compound & space group & case & experimental value & method & volume [Å³/atom] \\
\hline
CuAlS2 & P-4m2 & at a pressure of 9 GPa & CuAlS2 (I-42d) at ambient pressure: volume 18.57 Å³/atom (diffraction) & r2SCAN & 17 \\
CrCuSi2Te6 & R3 & - & - & rVV10 & 28 \\
4H-Ge & - & uniaxially strained by -2.4% along [11-20] & unstrained Ge (Fd-3m): volume 22.64 Å³/atom (298 K, diffraction) & PBEsol & 23 \\
NaCaLuH6 & P-6 & at 5 GPa & - & mBEEF & 10 \\
ordered Ge0.5Si3.5C & R3m & biaxial ε_∥ = -3%, (0001) plane & - & GFN1-xTB (tight binding) & 17 \\
Fr2Tl2I3Br & Pm & uniaxially strained by -2% along [001] & - & r2SCAN & 50 \\
Ca2In4SiGe3 & Cm & - & - & r2SCAN & 25 \\
Sc3GeC & Pm-3m & - & - & SevenNet-0 (machine-learned potential) & 17 \\
MgSnO2 & I4mm & - & - & LDA & 16 \\
Cu2CdSiS2Te2 & C2 & uniaxially strained by +1% along [001] & - & HSE06 & 24 \\
CsRbLi2Zn2O4 & C222 & uniaxially strained by -2% along [001] & - & r2SCAN & 14 \\
AgZn2AlTe4 & I-42m & - & - & HISS & 29 \\